At the r²SCAN+SOC level, Ag2Ru5 (space group I4/mmm) shows a volume of 14.6 Å³ per atom.

According to HSE06, BeZnGe2Sb4 (space group I-4) has a formation energy of -0.03 eV per atom.

At the HSE06 level, Se2 Ta1 Te2 W1 (space group #156) (-1% isotropic strain within the (0001) plane) shows a density of states within about 0.2 eV of the Fermi level of 0.380 states/eV per atom.

At the optB88-vdW level, Heusler TiCu2Al shows a volume of 13.8 Å³ per atom. When TiCu2Al (Fm-3m) is measured, the volume is 13.66 Å³/atom (diffraction).